Pd2Pt2GeSi3 (space group Pm, no. 6) was studied in RPBE (remark: doubtful: it includes the strain energy of another functional's geometry), where its formation energy equals -0.5 eV per atom.
a (010)-oriented ordered Zr0.5Ti0.5O2 surface (space group P2/c, no. 13) (11.0-Å-thick slab) was studied in DFT-HSE06, where its ionization energy equals 6.8 eV.
As measured, Si3N4 (cubic spinel, Fd-3m) has a band gap of 4.8 eV (powder, soft X-ray absorption and emission spectroscopy). Within DFT (LDA), beta-Si3N4 (space group P63/m, no. 176) is found to have a calculated band gap of 4.1 eV.
a (010)-oriented monoclinic NaOH surface (5.1-Å-thick slab) was studied in DFT-PBEsol, where its ionization energy equals 4.2 eV.
Within DFT-PBEsol, Sb_Te (site 2 of 2) in Sn2Ge4Se3Te3 (space group Cm, no. 8) (16.7% Sb-doped) is found to have a calculated gap between filled and empty levels of 0.000 eV.
InGaAlAs3 (space group P3m1) was studied in DFT-PBEsol (remark: doubtful: it includes the strain energy of another functional's geometry), where its formation energy equals -0.3 eV per atom.
A neutral Zr vacancy (site 1 of 3) in Hf2Zr3CN4 (space group Cm) (30-atom cell) was studied in DFT-PBEsol, where its density of states within about 0.4 eV of the Fermi level equals 0.254 states/eV per atom.
Within LDA+U, Na2SO4 (space group Cmcm, no. 63) is found to have a hole mass (harmonic mean over directions) of 2.857 m_e.
Mg3P2 (space group Pn-3m, no. 224) was studied in DFT-PBEsol, where its electron effective mass equals 0.30 electron masses.
When bulk Cu2O (cuprite, simple cubic, Pn-3m) is measured, the band gap is 2.12 eV (300 K, time-resolved two-photon photoemission). a (111)-oriented cuprite Cu2O surface (10.0-Å-thick slab) was studied in DFT-PBEsol, where its calculated smallest direct gap equals 0.424 eV.
a (010)-oriented Ge2SiN4 surface (space group P21/m, no. 11) (4.5-Å-thick slab) was studied in DFT (LDA), where its ionization energy equals 6.3 eV.
CdZnCl4 (space group C2/m) was studied in PBE+D3(BJ), where its shear modulus (Hill average) equals 11.23 GPa and its Young's modulus (Hill average) equals 29.02 GPa.
Within r2SCAN+rVV10, a sheet of Mo2S3Se (space group P21/m) (3 layers) is found to have a calculated smallest direct gap of 1.636 eV.
As measured, WMoS4 (alloy, P63/mmc) has a band gap of 2.2 eV (1 layer, 300 K, scanning tunnelling spectroscopy). A sheet of WMoS4 (space group Pmmn) (2 layers) was studied in HSE06@PBE, where its calculated band gap equals 1.8 eV.
NbWS2Se2 (space group Cm, no. 8) was studied in DFT-r2SCAN, where its density of states within about 0.2 eV of the Fermi level equals 0.449 states/eV per atom.
Within LDA+SOC, a (100)-oriented Te2Se surface (space group C2, no. 5) (14.4-Å-thick slab) is found to have an ionization energy of 4.8 eV.
a (11-20)-oriented AlBNP surface (space group P3m1, no. 156) (9.5-Å-thick slab) was studied in DFT-PBEsol, where its calculated band gap equals 1.6 eV.
Within DFT-PBE, V_Ti^{0} (site 1 of 2) in ordered Zr0.4Ti0.6N (space group R-3m, no. 166) (pure-element reservoirs, 40-atom supercell) is found to have a formation energy of 3.5 eV.
SnSiGeN4 (space group Pm) was studied in optB86b-vdW (remark: doubtful: it includes the strain energy of another functional's geometry), where its formation energy equals -0.3 eV per atom.
Within DFT-PBE, In2GaAlO6 (space group Cm, no. 8) is found to have a lattice constant a of 12.62 Å, a lattice constant b of 3.238 Å and a lattice constant c of 6.029 Å.
In the lab, bulk LiCl (Fm-3m) shows a band gap of 9.33 eV. a (001)-oriented rock-salt LiCl surface (space group Fm-3m, no. 225) (12.7-Å-thick slab) was studied in DFT (LDA), where its calculated band gap equals 5.9 eV.
Experiment gives Na3Sb (hexagonal, P63/mmc) an electron affinity of 2.5 eV (n-type photocathode). Within DFT-HSE06, a (0001)-oriented hexagonal Na3Sb surface (space group P63/mmc, no. 194) (4.7-Å-thick slab) is found to have an electron affinity of 2.0 eV.
Within HSEsol, a 2D sheet of Sb4SSe2Te3 (space group Cm, no. 8) (number of layers: 2) is found to have a calculated smallest direct gap of 0.448 eV.
V_Zr^{0} in ZrTa4C5 (space group R-3m, no. 166) (periodic cell with 40 atoms) was studied in DFT-r2SCAN, where its density of states within about 0.4 eV of the Fermi level equals 0.263 states/eV per atom.
A 2D sheet of GeBi2Te4 (space group R-3m, no. 166) (1 layer thick) was studied in DFT (LDA), where its electron affinity equals 4.5 eV.
Within DFT-PBE, BiSb3SeTe5 (space group Cm, no. 8) is found to have a formation energy of -0.2 eV per atom.
V_In^{0} in CdInAlO4 (space group R3m, no. 160) (pure-element reservoirs, 28-atom supercell) was studied in r2SCAN+rVV10 (remark: doubtful: it includes the strain energy of another functional's geometry), where its formation energy equals 9.4 eV.
Experimentally, BN (cubic, F-43m) has an electron affinity of -0.3 eV. a (110)-oriented BN surface (space group F-43m, no. 216) (11.5-Å-thick slab) was studied in HSE06@PBE, where its electron affinity equals 3.6 eV.
Te_Se^{0} in CdHg2SeTe2 (space group P3m1, no. 156) (pure-element reservoirs, 24-atom supercell) was studied in r2SCAN+D3(BJ)-ATM, where its formation energy equals 0.3 eV.
Within DFT-PBEsol, a neutral Fe-on-Ni antisite in NiFe (space group R-3m) (32-atom cell) is found to have a density of states within about 0.4 eV of the Fermi level of 1.099 states/eV per atom, a spin polarisation near the Fermi level of -34.04 %, a net spin moment of the cell of 51.59 μB and a largest spin moment on one atom of 2.510 μB.
V_Sc^{0} in rock-salt ScC (space group Fm-3m, no. 225) (periodic cell with 54 atoms) was studied in DFT-r2SCAN, where its density of states within about 0.4 eV of the Fermi level equals 0.680 states/eV per atom.
MgZnIn4O8 (space group F-43m, no. 216) was studied in DFT-PBEsol, where its volume equals 13 Å³ per atom.